Simulation summary

* Ca2Ga2Se2S3 (P-3m1): HSE06 calculated VBM–CBM gap 1.85 eV
* ThBi (Pm-3m), (110) surface: PBE surface energy σ 0.66 J m-2
* orthorhombic copper diselenide(101) surface: r²SCAN work function 5.24 eV
* Ru/Co3/Ag1 (ε = +0.5%): Quantum ESPRESSO (ultrasoft) electronic work function φ 4.64 eV
* A15 SnTa3(211) surface: r²SCAN work function 4.01 eV
* AlSrB3O7 (#67): r²SCAN volume per atom 8.8 A^3/atom
* K2B3ON3 (#150): r²SCAN+rVV10 calculated lowest direct bandgap 1.23 eV
* MgAu8 (P-31m): r²SCAN calculated VBM–CBM gap 0.00 eV
* AcRbTe2 (#166): HSE06 calculated lowest direct bandgap 2.96 eV
* GaAcSi(110) surface (#51): r²SCAN surface energy σ 0.92 J m-2
* BeTlAsS3 (#64): HSE06 calculated VBM–CBM gap 2.25 eV
* Sr2CN2Cl2 (#12): GW (G0W0 from r²SCAN) calculated VBM–CBM gap 6.57 eV
* Pd6Y2B (#225), interstitial H: r²SCAN H binding energy (one added atom) -0.48 eV, excess volume of the cell with one added H atom over the pristine cell 3.2 Å^3, change in total magnetization of the cell upon insertion of one H atom 0.00 μ_B
* Ce2AsN2 (#139): r²SCAN enthalpy of formation -1.45 eV/atom
* Mg4Ni3Si4 (Pm): r²SCAN density ρ 3.81 g/cm³, cohesive energy 3.88 eV/atom, Fermi-level density of states 0.367 per eV per atom
* cubic perovskite PaKO3: HSE06 calculated VBM–CBM gap 5.02 eV
* Li2CaO2 (P-3m1): DD-r²SCANH calculated VBM–CBM gap 7.45 eV
* RhNdSi3(100) surface (#107): RPBE energy of hydrogen adsorption with the revised Perdew–Burke–Ernzerhof (RPBE) functional -0.09 eV, RPBE Ead(CH3) 0.59 eV, ΔE(*H) − ΔE(*CH3) (GGA-RPBE) -0.68 eV
* CaTlF3 (#161): r²SCAN volume per atom 17.5 A^3/atom
* rubidium germanium tribromide (RbGeBr3) (#7): r²SCAN+rVV10 volume per atom 33.9 A^3/atom; vs experimental value: RbGeBr3 (Pna21): volume 34.80 Å³/atom (diffraction)
* +1.5%-strained HO–Si(NH)–O–Si–Br dimer structure: PBE strain and crowding energy E_strain+crowding 0.56 eV per dimer
* Ca in 10 nm of Ga19In17N36: VASP (PBE+U) trap level above the valence band edge 0.4879 eV, electron capture barrier 0.359 eV, log₁₀ τ_SRH -5.28 s, log10 of the internal quantum efficiency (IQE) at 10 A/cm² 1.90 %
* MgO: MgO with 2 B and 1 H added, and 3 Mg removed, in charge state −2, structure 110d0b: our DFT code (PBEsol) relative energy (starting structure = 0) 1.04 eV
* ZnY2O3S (#186): r²SCAN density ρ 4.94 g/cm³, energy relative to competing phases 65 meV per atom, cohesive energy 6.01 eV/atom
* AuPb3S4 (#139): r²SCAN+rVV10 calculated lowest direct bandgap 0.41 eV
* B-doped 4H-SiC (N_B = 10^18.05 cm⁻³, T_growth = 1800 °C, anion share = 1): our DFT code (r²SCAN) log10 hole carrier concentration (cm-3) 17.45, acceptor depth 0.165 eV, log10(compensating charge concentration [cm^-3]) 12.51, dopant supersaturation -0.793 eV
* InScO3 (#161): HSE06 calculated lowest direct bandgap 4.44 eV
* Rb2GeTeO6 (#146): r²SCAN with spin-orbit coupling VBM spin splitting (r2SCAN) 2 meV, r2SCAN spin splitting at the conduction band minimum 0.000 meV, Rashba coupling strength αR at the bottom of the conduction band in r2SCAN 0.00 eV Å, r2SCAN VBM valley splitting 2 meV
* CHA-type silicon(IV) oxide: r²SCAN density ρ 1.51 g/cm³, energy relative to competing phases 21 meV per atom, cohesive energy 6.45 eV/atom; vs experimental value: SiO2 (hexagonal quartz-like): density 2.65 g/cm³; SiO2 (phase not stated): cohesive energy 1864.9 kJ/mol (enthalpy of atomisation at 298 K)
* V2MgBaNa2O8 (#164): DD-r²SCANH with spin-orbit coupling DD-r2SCANH minimum direct gap minus fundamental gap 0.02 eV
* antiperovskite La3InN (Pm-3m), (111) surface: PBE surface energy σ 0.95 J m-2
* Ni4CsS4 (#166): PBE calculated VBM–CBM gap 0.00 eV